Calculated properties

Task: estimate the r2SCAN+rVV10 with independent particles and HSE06's gap, at 2000 nm result for Ga2SiSe [I-42d] (gap: HSE06, wavelength: 2000, thickness: 500).
Answer: refractive index at 2000 nm (for photon energies below the direct gap) 3.26 and double refraction at 2000 nm (if that is longer than the direct-gap wavelength) 0.058

Task: estimate the r²SCAN result for Al2Mn [I4/mmm, #139].
Answer: calculated density 4.27 g cm⁻³ and cohesive energy 3.69 eV per atom

Task: estimate the r²SCAN result for the (01-12) surface of Ir2Si3 [R-3c].
Answer: surface energy per unit area 1.31 J m-2

Q: What does r²SCAN give for Fe14ZnGe [Cmmm]?
A: The bulk modulus is 163 GPa.

Task: estimate the r²SCAN result for NiTbSi [Pnma, #62] (remark: 4f moments left out).
Answer: total magnetic moment per atom 0.00 μ_B/atom

Task: estimate the r²SCAN result for Sr2SiS4(10-1) [P2_1/m, #11] (remark: about 0.7 eV more on a face of like energy).
Answer: semilocal ionization energy 4.67 eV and EA (semi-local DFT) 1.27 eV

Q: What does r2SCAN+U give for Tl2Fe(SO4)2·6H2O Tutton salt (remark: the magnetic order is undecided)?
A: The highest magnetic moment on any atom is 3.48 μB, the magnetization is 0.14 T and the magnetic energy difference ΔE = E_other − EFM (lowest-energy other order) is 0.0 meV per magnetic atom.

Q: What does HSE give for cadmium diarsenate (Cd2As2O7) [C2/c, #15]?
A: The volume per atom is 13.8 Å^3/atom.
When Cd2As2O7 (C2/m) is measured, the volume is 13.55 Å³/atom (293 K, diffraction).

Task: estimate the r²SCAN result for GaCa2GeN [P2_1/m, #11].
Answer: enthalpy of formation -0.85 eV per atom

Q: What does r²SCAN give for CrNb4Si3 [I4/mcm, #140]?
A: The highest magnetic moment on any atom is 2.49 μB, the magnetization is 0.00 T, the unsigned degree of spin polarisation at EF is 0.00 % and the magnetic energy difference ΔE = E_other − EFM (lowest-energy other order) is -288 meV per magnetic atom.

Q: What does r²SCAN give for Ti4MgO8 [F-43m, #216]?
A: The volume per atom is 11.5 Å^3/atom.

Q: What does r²SCAN give for LiAsTeO6 [P-31c, #163]?
A: The shear modulus G is 42 GPa and the Young's modulus is 108 GPa.

Task: estimate the r²SCAN result for Ga3Ru2Ca [Cmcm, #63].
Answer: total magnetic moment per atom 0.00 μ_B/atom

Task: estimate the r2SCAN+rVV10 result for the (20-1) face of tetraboron carbide (B4C) [Cm, #8] (remark: may be polar).
Answer: surface energy per unit area 3.14 J m-2

Task: estimate the r²SCAN result for the (111) surface of ThHg2Sn [P4/mmm].
Answer: work function 3.82 eV

Q: What does r²SCAN give for the (0001) surface of Mg2ZnP2 [P3m1]?
A: The surface energy per unit area is 0.71 J m-2.

Q: What does r²SCAN give for Ho4BS3 [Cmmm, #65] (remark: 4f levels left out)?
A: The computed band gap Eg is 0.00 eV.

Task: estimate the vdW-DF-cx result for Ge3As2Se6 [R-3m, #166].
Answer: volume per atom 22.1 Å^3/atom

Q: What does a learned potential, Reuss's bound at 300 K, on a structure that the potential relaxed and DFT didn't give for Co6Zn2Sr12O25 [C2/m, #12]?
A: The Reuss-averaged bulk modulus BR at 300 K (ML potential) is 107.2 GPa.

Q: What does r2SCANh give for Pd4Zr3Sb4 [I-42m, #121]?
A: The volume per atom is 22.7 Å^3/atom.

Q: What does G₀W₀@r2SCAN give for ScBC [P6_3/mmc, #194] (start: r²SCAN)?
A: The quasiparticle residue ZF at the Fermi surface in G₀W₀ starting from r2SCAN is 0.72, the band narrowing at EF from r2SCAN to G0W0 is -1 % and the occupied bandwidth from G₀W₀ on top of r²SCAN is 11.55 eV.

Task: estimate the r2SCAN's bands and phonons, by Fröhlich's formula result for RbSbS3 [P21].
Answer: Fröhlich coupling constant α of the more strongly coupled carrier (r2SCAN phonons) 2.0

Q: What does diffusion Monte Carlo on cohesion (with LDA's fixed nodes, against r2SCAN) give for KMgBO3 [P213]?
A: The DMC correction to the cohesive energy is -0.04 eV per atom.

Q: What does r²SCAN give for Al4Y2Sr6O15 [P2/c, #13]?
A: The bulk modulus is 104 GPa.

Q: What does HSE give for Ga3AgAs2Se2 [P-4m2, #115]?
A: The computed band gap Eg is 1.00 eV.

Q: What does r2SCAN+D4 give for elemental phosphorus (P) [C2/m, #12]?
A: The volume per atom is 26.1 Å^3/atom.
As measured, P (Cmce) has a volume of 19.03 Å³/atom (293 K, diffraction).

Task: estimate the HSE result for C2SF6 [P2_1/m, #11].
Answer: computed minimum direct band gap 6.54 eV

Task: estimate the PBEsol+DMFT at 600 K with a fixed double counting result for RhBa2Ge [P2_1/m, #11] (double counting: fixed, bands: pbesol, kelvin: 600).
Answer: magnetic-ion share of the DMFT DOS at the gap edge where that share is smaller (0 if gapless or if a wide band sets the gap) 0.00 %

Q: What does r2SCAN+rVV10 give for defect chalcopyrite zinc indium telluride?
A: The calculated density is 5.72 g cm⁻³, the energy above the convex hull of competing phases is -17 meV/atom and the cohesive energy is 2.90 eV per atom.
When it is measured, the density is 5.83 g/cm³ (defect chalcopyrite).

Task: estimate the r²SCAN result for PtCoTi(001) [P4/nmm, #129].
Answer: work function 4.82 eV

Task: estimate the r²SCAN result for InTi3O [Cmcm, #63].
Answer: volume per atom 14.9 Å^3/atom

Task: estimate the the RPA on formation and cohesion (on r2SCAN's orbitals) result for scheelite-type barium molybdate(VI) [I4_1/a, #88].
Answer: cohesive energy in the random-phase approximation 5.64 eV per atom and formation energy in the random phase approximation -2.65 eV per atom
As measured, BaMoO4 (I41/a) has a formation enthalpy of -1550 kJ/mol (scheelite, tetragonal, powder, 298.15 K, solution calorimetry).